Computed values

orthorhombic FeSb$_2$ in Pnnm, #58 | WC | computed band gap: 0.0 eV; vs experiment: band gap = 0.03 eV (single crystal, thermally activated resistivity)